cubic potassium thallium lutetium fluoride (KTl2LuF6) (Fm-3m) | hybrid DFT (HSE06) | net spin moment 0.00 μB per atom
tetragonal lithium zinc oxide (Li10Zn2O7) (I-4m2) | DFT (r2SCAN) | calculated smallest direct band-gap energy Eg,dir 2.93 eV
trigonal lanthanum gallium germanide (LaGa2Ge2) (P-3m1) | DFT (r2SCAN) | bulk modulus 68 GPa
triclinic sodium iron nitride (Na3Fe2N4) (P-1) | DFT (r2SCAN) | V/N 12.9 A^3/atom
hexagonal iridium tantalum sulfide (IrTa3S6) (P6322) | DFT (r2SCAN) | enthalpy of formation -1.07 eV atom⁻¹
tetragonal Cu2BeSiTe4 (I-42m) | r2SCANh | calculated smallest direct band-gap energy Eg,dir 1.11 eV | ρ 5.60 g/cm^3
hexagonal NaCaAl4 intermetallic (P63mc) | DFT (r2SCAN) | enthalpy of formation -0.16 eV atom⁻¹
monoclinic BaZn2(PO4)2 (C2), spin-restricted | DFT (r2SCAN) | V/N 14.3 A^3/atom; vs experiment: BaZn2(PO4)2 (P21/c): volume = 14.78 Å³/atom (diffraction)
hexagonal lithium strontium arsenide (LiSrAs) (P-6m2) | DFT (r2SCAN) | ρ 3.89 g/cm^3 | energy above the convex hull of competing phases 90 meV/atom | E_coh 3.20 eV atom⁻¹
orthorhombic Pb2TiSiO6 (Pmn21) | DFT (r2SCAN) | net spin moment 0.00 μB per atom
monoclinic sodium oxide (NaO2) (P21/c) | DFT (PBE) | maximum local magnetic moment 0.31 Bohr magnetons | volume magnetization μ0M 0.28 T | spin polarization ratio at the Fermi energy (absolute value) 100 %
tetragonal Ag2MgSiSe4 (I-42m) | r2SCAN+rVV10 | calculated bandgap energy 1.24 eV
monoclinic yttrium chloride (Y2Cl3) (C2/m) | r2SCAN+rVV10 | net spin moment 0.00 μB per atom
ScZrNi2Sn2 (R3m) | DFT (r2SCAN) | enthalpy of formation -0.69 eV atom⁻¹
monoclinic (H3O)Cl·H2O (Cm), spin-restricted | optB86b-vdW | ρ 1.56 g/cm^3; vs experiment: HCl(H2O)2 (solid, P21/c): density = 1.46 g/cm³
orthorhombic lithium barium gadolinium telluride (LiBaGdTe3) (Cmcm) | DFT (PBE) | calculated smallest direct band-gap energy Eg,dir 0.89 eV
monoclinic RbGe3AsS5 (Cc) | TASK | calculated direct–fundamental bandgap difference (TASK) 0.09 eV
LiNbO3-type PbNiO3 | DFT (r2SCAN) | V/N 11.7 A^3/atom
cubic KDyPt4 intermetallic (F-43m) | DFT (PBE) | V/N 19.3 A^3/atom
LiAg3Ru2O6 (C2/m) | DFT (PBE) | ρ 6.85 g/cm^3 | energy above the convex hull of competing phases 22 meV/atom | E_coh 4.25 eV atom⁻¹ | N(EF) 0.24 per eV per atom
orthorhombic cadmium cobalt telluride (CdCoTe2) (Pmc21), transition: Néel | r2SCAN+rVV10 fit to orders, Monte Carlo | Néel temperature TN from a fit to the energies of magnetic orderings 308 K
rhombohedral lanthanum niobium oxide (LaNb3O6) (R-3) | DFT (r2SCAN) | V/N 15.4 A^3/atom
rhombohedral TeO3 (R-3) | r2SCAN+rVV10 | calculated bandgap energy 2.96 eV; vs experiment: TeO3 (R-3c): optical gap = 3.1 eV (at an unstated temperature, by diffuse reflectance)
orthorhombic ClF3 (Imm2) | hybrid DFT (HSE06) | calculated smallest direct band-gap energy Eg,dir 4.41 eV